First-principles data

Ba3Lu2MoO9 in P-3m1; r2SCAN meta-GGA; cell volume per atom 14.9 Å³ per atom
Ag2CdSiTe2Se2 in C2; r2SCAN+rVV10; cell volume per atom 27.9 Å³ per atom
CaCrF5 in C2/c; r2SCAN+U; cell volume per atom 14.1 Å³ per atom [lab value: volume 14.11 Å³/atom (diffraction)]
YCoNi in Imma; r2SCAN meta-GGA; cell volume per atom 15.3 Å³ per atom
BiIrSe in P213; r2SCAN meta-GGA; cell volume per atom 21.3 Å³ per atom
NaTl5Pb5 in Cm; r2SCAN meta-GGA; cell volume per atom 30.2 Å³ per atom
Ho6WO12 in R-3; r2SCAN+rVV10; cell volume per atom 13.1 Å³ per atom [lab value: volume 13.48 Å³/atom (diffraction)]
rhombohedral vanadium(III) sulfate; r2SCAN+U; cell volume per atom 12.9 Å³ per atom